When In2Ga6TeSe7 [P3m1] (+1.8% shear strain between [1-100] and [0001]) is calculated with PBE+D3(BJ), the mean distance to the nearest neighbour is 2.528 Å, the shortest distance from In to its first shell of neighbours is 2.621 Å and the longest distance from In to its first shell of neighbours is 2.628 Å.

When WCoSi4 [No. 123] is calculated with SevenNet-0 (machine-learned potential), the lowest optical phonon at the zone centre (negative if imaginary) is 135.0 cm⁻¹.

When Ti3Ni3Al2 [No. 6] is calculated with DFT (PBEsol), the energy of formation is -0.42 eV/atom.

When HfN (hafnium(III) nitride) [No. 194] (uniaxial [0001] strain of +1.6%, laterally clamped) is calculated with DFT (r2SCAN), the density of states within about 0.2 eV of the Fermi level is 0.261 states/eV per atom, the energy relative to the unstrained cell is 5.011 meV/atom and the uniaxial stress, positive in tension is 9.205 GPa.

We ran DFT (PBE) on HfSi5C3Ge3 [P3m1] (remark: doubtful) and found that its density of states within about 0.4 eV of the Fermi level is 0.316 states/eV per atom.

When wurtzite ZnO [P63mc] is calculated with GW (G0W0 from PBEsol), the calculated smallest direct gap is 2.049 eV. When ZnO (P63mc) is measured, the band gap is 3.3 eV (298 K).

We ran vdW-DF on Ru4IrCu3Al6 [Amm2] and found that its density of states within about 0.4 eV of the Fermi level is 0.483 states/eV per atom.

We ran SevenNet-l3i5 (machine-learned potential) on α-lithium aluminium oxide and found that its bulk modulus is 141 GPa.

When ZnSiO3 (zinc metasilicate) [No. 8] is calculated with HSE03, the calculated band gap is 2.46 eV.

When WGe2 (tungsten digermanide) [No. 139] (P = 4.5 GPa) is calculated with DFT (r2SCAN) (remark: without LO-TO splitting), the top optical phonon is 282 cm-1.

We ran DFT (PBEsol) on wurtzite magnesium telluride and found that its density is 3.775 g/cm³, its mean distance to the nearest neighbour is 2.788 Å, its lattice constant a is 4.562 Å, its lattice constant c is 7.414 Å and its mean distance from the Mg site to its 4 nearest neighbours is 2.789 Å. In the lab, it shows a density of 3.86 g/cm³ (wurtzite, calculated (X-ray) density) and a = 4.54, c = 7.39 Å (wurtzite, 298 K).

When Cs2LiScCl6 [No. 166] is calculated with PET-MAD-S 1.6 (machine-learned potential), the volume is 27.7 Å³/atom. Experimentally, Cs2LiScCl6 (R-3m) has a volume of 27.66 Å³/atom (diffraction).

We ran hybrid DFT (HSE06) on ordered Rb0.5Li0.5Ta0.5Nb0.5O3 [No. 146] (in the KLiTaNbO6 lattice) and found that its calculated smallest direct gap is 3.997 eV.

When Ag [R-3m] (-3% uniaxial strain along [1-100]) is calculated with SCC-DFTB (tight binding), the density of states within about 0.2 eV of the Fermi level is 0.344 states/eV per atom, the mean Fermi velocity is 11.22 10⁵ m/s, the energy relative to the unstrained cell is 2.236 meV/atom and the uniaxial stress, positive in tension is -0.911 GPa.

When ordered AlIn0.5Ga0.5O3 [No. 164] is calculated with MACE-MPA-0 (machine-learned potential), the elastic constant C44 is 118.6 GPa, the Poisson's ratio (Hill average) is 0.295, the longitudinal speed of sound in a polycrystal is 7.626 km/s, the transverse speed of sound in a polycrystal is 4.114 km/s and the elastic Debye temperature is 623.7 K.

We ran PBE+D3(BJ) on WSTe [No. 187] (+2.4% biaxial strain in (0001), no Poisson relaxation) and found that its mean distance to the nearest neighbour is 2.588 Å, its shortest distance from Te to its first shell of neighbours is 2.711 Å and its longest distance from Te to its first shell of neighbours is 2.711 Å.